Computed values

1. rock-salt RbCl in Fm-3m: PBE0 calculated smallest direct gap 6.860 eV; vs expt.: band gap 8.5 eV (NaCl structure)
2. trimagnesium diphosphide (Mg$_{3}$P$_{2}$) in Pn-3m, -0.75% equibiaxial strain in (111): HSE06@PBE calculated smallest direct gap 1.871 eV; vs expt.: unstrained Mg3P2 (Ia-3): band gap 1.6 eV (approximate value)
3. In$_{2}$Ga$_{3}$Al$_{3}$N$_{8}$ in Pm: HSE06@PBE calculated smallest direct gap 2.268 eV
4. LaYSc$_{2}$O$_{6}$ in I-42m, +1.5% equibiaxial strain in (110): GGA-PBE calculated smallest direct gap 3.101 eV
5. h-BN in P63/mmc: r²SCAN calculated smallest direct gap 4.152 eV; vs expt.: BN (hexagonal (h-BN), P63/mmc): smallest direct gap 6.45 eV (film, doped, 300 K, photocurrent excitation spectroscopy)
6. Ge$_{3}$SiO$_{8}$ in C2/m, -0.8% uniaxial strain parallel to [100]: HSE06 calculated smallest direct gap 4.334 eV
7. Ba$_{2}$O$_{3}$ in I4$_{1}$md: HSE06@PBE calculated smallest direct gap 4.996 eV
8. CuAu-type copper indium disulfide, -2% uniaxial strain parallel to [100]: HSE03 calculated smallest direct gap 0.961 eV; vs expt.: unstrained CuInS2 (chalcopyrite, I-42d): band gap 1.53 eV (300 K)
9. AlIn$_{2}$GaN$_{4}$ in Cm: HSE06@PBE calculated smallest direct gap 1.720 eV
10. Hf2GeSiO8 in I-4, +3% biaxial strain in the (110) plane, other dimensions held: HSE06@PBE calculated smallest direct gap 6.032 eV
11. rutile titanium(IV) oxide in P4$_{2}$/mnm: HSE03 calculated smallest direct gap 3.104 eV; vs expt.: smallest direct gap 3.2 eV (rutile)
12. Li2RhScO4 in P-3m1, at 7.5 GPa: HSE06 calculated smallest direct gap 3.289 eV
13. In$_{2}$Ga$_{2}$Se$_{3}$Te, nanosheet: HSE06@PBE calculated smallest direct gap 1.836 eV
14. double perovskite barium yttrium tantalate in Fm-3m: HSEsol calculated smallest direct gap 4.860 eV; vs expt.: band gap 4.6 eV (powder, diffuse reflectance)
15. Mo$_{2}$SSe$_{3}$, nanosheet, +2% in-plane uniaxial strain perpendicular to the shortest lattice vector: WC calculated smallest direct gap 1.534 eV
16. CuAu-ordered GaAlN$_{2}$: GW (G₀W₀@PBE) calculated smallest direct gap 3.825 eV
17. W$_{3}$MoS$_{8}$ in Imm2, uniaxial strain ∥ [100]: +2%, transverse dimensions constant: PBE+D3(BJ) calculated smallest direct gap 1.558 eV; vs expt.: Mo0.25W0.75S2 (alloy, P63/mmc): band gap 2.27 eV (1 layer, 300 K, scanning tunnelling spectroscopy)
18. ZrHfO$_{4}$ in Pmmn: GLLB-SC calculated smallest direct gap 7.401 eV
19. magnesium metasilicate (MgSiO$_{3}$) in R3m: r2SCAN+rVV10 calculated smallest direct gap 0.851 eV; vs expt.: MgSiO3 (enstatite, Pbca): band gap 8.8 eV (300 K, normal-incidence specular reflectance)
20. α-trizinc divanadate, +1.6% equibiaxial strain in (100): r²SCAN calculated smallest direct gap 3.112 eV; vs expt.: unstrained Zn3V2O8 (Cmce): band gap 2.96 eV (powder, UV-vis absorption edge with integrating sphere)
21. Mg$_{3}$PSb in P3m1: GW (G₀W₀@LDA) calculated smallest direct gap 1.108 eV
22. GeSi3O8 in Immm, +3% biaxial strain in the (010) plane, other dimensions held: HSE06@PBE calculated smallest direct gap 4.847 eV
23. ScAl$_{2}$B$_{5}$N$_{8}$ in Cm: PBE0 calculated smallest direct gap 4.795 eV
24. MgZnF$_{4}$ in Cmmm: GGA-PBE calculated smallest direct gap 4.834 eV